compound & space group & case & functional & remark & result & observed \\
\hline
zirconium hafnium oxide ZrHfO4 & P-4m2, No. 115 & - & GGA-PBE & - & atomic volume 11.4 Å^3/atom & - \\
alpha-quartz silicon(IV) oxide & P3221, No. 154 & - & revPBE & doubtful & hole effective mass m_h* harmonically averaged over directions 3.196 m_e & - \\
nickel indium arsenide Ni8In2As & P4/mmm, No. 123 & - & GGA-PBE & - & largest local magnetic moment (spin contribution) 0.000 μB & - \\
AlBN2 & P-6m2, No. 187 & under 4 GPa pressure & GW (G0W0 from PBEsol) & - & calculated band gap E_g 3.34 eV & - \\
Re3MoS5Se3 & Pm, No. 6 & - & DFT-LDA & doubtful: it includes the strain energy of another functional's geometry & formation energy -0.55 eV per atom & - \\
SiC (carborundum) & P3m1, No. 156 & +2.25% shear, axes [0001] and [1-100] & HSE06@PBE & - & calculated minimum vertical band gap 3.852 eV & unstrained SiC (cubic, F-43m): smallest direct gap = 6.0 eV (300 K) \\
Al6PAs5 & Pm, No. 6 & - & PET-OMat-S (machine-learned potential) & - & Voigt–Reuss–Hill shear modulus 40.35 GPa; modulus of elasticity (Hill average) 101.5 GPa; Voigt-Reuss-Hill Poisson ratio ν_VRH 0.258; Vickers hardness predicted by an empirical model 6.093 GPa; polycrystalline longitudinal sound velocity 6.030 km s⁻¹; transverse elastic wave velocity in the polycrystal 3.443 km s⁻¹ & - \\
GeSiCSn & Pmn21, No. 31 & +1% strain applied along the [001] axis & GGA-PBEsol & - & unit-cell edge length a 3.719 Å; b-axis lattice constant 7.376 Å; c lattice constant 5.324 Å; ρ 5.264 g/cc; average nearest-neighbor distance ⟨d_NN⟩ 2.082 Å; shortest C–neighbor distance in the first coordination shell 1.881 Å & - \\
ScAlN2 & P4/mmm & - & GGA-PBE & - & compression modulus 213 GPa & - \\
Si2GeSn & P3m1, No. 156 & (0001) in-plane biaxial strain of -1.5% & r²SCAN & - & lowest ω_opt(Γ) (< 0 if imaginary) 56.91 cm^-1 & - \\
cesium thallium nickel fluoride Cs2TlNiF6 & Fm-3m, No. 225 & under 5 GPa pressure & RPBE & - & electronic density of states near the Fermi level (within about 0.2 eV) 0.350 states/eV per atom; spin polarization P close to the Fermi level -63.46 %; largest local magnetic moment (spin contribution) 1.406 μB & - \\
B3N2P & Imm2, No. 44 & -0.8% strain applied along the [100] axis & DFT-LDA & - & effective mass of electrons 0.28 m_e & - \\
sodium potassium vanadium fluoride Na2KVF6 & Fm-3m, No. 225 & - & SevenNet-0 (machine-learned potential) & without LO-TO splitting & ω_max(Γ) 535 cm^-1 & - \\
CrF2 (chromous fluoride) & P21/c, No. 14 & - & PBEsol+U & - & hole effective mass m_h* harmonically averaged over directions 3.479 m_e; largest local magnetic moment (spin contribution) 3.861 μB & ordered moment = 3.96 μB (for Cr, 4.2 K) \\
CsCl-type CoFe & - & - & PW91 & - & atomic volume 11.6 Å^3/atom & volume = 11.66 Å³/atom (diffraction) \\
Zr5C2N3 & C2/m, No. 12 & - & r²SCAN & - & formation energy -1.68 eV per atom & - \\
potassium bismuth tin oxide KBiSn2O6 & P4/mmm, No. 123 & - & mBJ & doubtful & hole effective mass m_h* harmonically averaged over directions 2.071 m_e & - \\
SnGeS3Se & Ima2, No. 46 & (001) in-plane biaxial strain of +1.5% & GGA-PBE & - & elastic strain energy 2.726 meV per atom; mean in-plane stress σ_∥ (positive = tensile) 1.199 GPa & - \\
potassium silver cobalt fluoride K2AgCoF6 & Fm-3m, No. 225 & - & GGA-PBE & - & unit-cell edge length a 8.562 Å; ρ 3.798 g/cc; average nearest-neighbor distance ⟨d_NN⟩ 2.208 Å & - \\
indium gallium selenide InGaSe2 & P3m1, No. 156 & +1.5% equibiaxial strain in (0001), other strain components zero & PBEsol+D3(BJ) & doubtful: the gap is so narrow that the bands may be inverted & effective mass of electrons 0.07 m_e & - \\
Mg2Pb2As3P & R3m, No. 160 & - & PET-MAD-S 1.6 (machine-learned potential) & - & atomic volume 28.7 Å^3/atom & - \\
γ-TiAl & P4/mmm & at 3 GPa & GGA-PBEsol & - & atomic volume 15.4 Å^3/atom & - \\
barium tantalum sulfide BaTaS3 & P63/mmc, No. 194 & - & GGA-PBEsol & - & ρ 6.134 g/cc; average nearest-neighbor distance ⟨d_NN⟩ 2.655 Å; unit-cell edge length a 6.779 Å; c lattice constant 5.638 Å; average of the 6 shortest interatomic distances from the Ta site 2.471 Å & density = 5.8 g/cm³ (hexagonal, BaVS3 type), a = 6.826, c = 5.776 Å (2H-BaNiO3 type) \\
Mg2Cd2Se3Te & P3m1, No. 156 & - & SevenNet-0+D3(BJ) (machine-learned potential) & - & elastic modulus C44 10.06 GPa & - \\
TiPBr & P3m1, No. 156 & (0001) in-plane biaxial strain of -1.5% & PBE+D3(BJ) & - & calculated band gap E_g 0.94 eV & - \\
CuSbSe2 (copper antimony diselenide) & R3m, No. 160 & - & GGA-PBE & - & ρ 5.361 g/cc; average nearest-neighbor distance ⟨d_NN⟩ 2.525 Å & - \\
scandium aluminum nitride Sc3AlN4 & Pm, No. 6 & cell parameters taken from In3AlN4 & GGA-PBEsol & doubtful & effective mass of electrons 1.13 m_e & - \\
half-Heusler ScNiSb & F-43m, No. 216 & - & GW (G0W0 from PBE) & - & calculated band gap E_g 0.66 eV & band gap = 0.38 eV (Arrhenius fit of resistivity) \\
MoSe2 & - & sheet & HSEsol & - & electron affinity (EA) 3.69 eV & - \\
Al2B3N4P & Imm2, No. 44 & +1.12% shear, axes [001] and [100] & MACE-MPA-0+D3(BJ) (machine-learned potential) & - & elastic strain energy 0.508 meV per atom; σ_shear 1.671 GPa & - \\
EuGe2-type calcium disilicide & - & - & WC & - & formation energy -0.45 eV per atom & CaSi2 (R-3m): formation enthalpy = -151 kJ/mol, or -0.5217 eV/atom \\
Ge5Si11 & Pm, No. 6 & (001) in-plane biaxial strain of -1% & GLLB-SC & - & hole effective mass m_h* harmonically averaged over directions 0.188 m_e & - \\